Computed values

MACE-MPA-0 (machine-learned potential) run on GaAlO3 (R3m), on the lattice of InAlO3 finished: lowest optical phonon frequency at Γ (imaginary shown as negative) = 89.79 cm⁻¹
DFT-PBE run on Hf2SnSrO6 (No. 123) finished: calculated band gap = 3.0 eV
CHGNet 0.3.0 (machine-learned potential) run on Pb7S6Se (No. 12), +1% axial strain in the [001] direction finished: V/N = 28 Å3/atom
PBE+D3(BJ) run on GaSb3STe2Se3 (Cm) finished: D_calc = 5.850 g/cm3, average nearest-neighbor distance ⟨d_NN⟩ = 2.623 Å, unit-cell parameter a = 14.53 Å, b lattice parameter = 3.909 Å, cell length c = 9.732 Å, interaxial angle β in the conventional cell = 99.86 deg
DFT-PBE run on GaOs2P (No. 4) finished: V/N = 14 Å3/atom
PET-OMat-S (machine-learned potential) run on Al2Co (No. 139) finished: formation energy = -0.4 eV per atom
SevenNet-0+D3(BJ) (machine-learned potential) run on SrBaZr2O6 (Amm2) finished: formation energy = -3.3 eV per atom
WC run on tetragonal GeO2 finished: V/N = 10 Å3/atom [observed: volume 9.22 Å³/atom (diffraction)]
PBE0 run on AlGaIn4As6 (No. 156) finished: calculated E_g (direct) = 1.188 eV
DFT (r2SCAN) run on Hf2Sr2O5Te (No. 97), external pressure of 4 GPa finished: m_e* = 0.79 m_e
hybrid DFT (HSE06) run on NiMnPd2O4 (No. 12), constrained to the Pd2CoNiO4 lattice finished: largest on-site spin moment = 2.753 Bohr magnetons
HSE06@PBE run on SnSi2C3 (No. 8), under biaxial strain of +1.5% in the (001) plane finished: calculated E_g (direct) = 2.223 eV
PET-OMAD-S (machine-learned potential) run on Zn4MgO5 (No. 12) finished: V/N = 10 Å3/atom
TPSS run on Al4SbAs3 (No. 215) finished: V/N = 25 Å3/atom
DFT (LDA) run on Nb4ZrN5 (R-3m), at 6 GPa finished: calculated band gap = 0.0 eV
DFT (LDA) run on SnS2, 2D sheet finished: electron affinity χ = 5.4 eV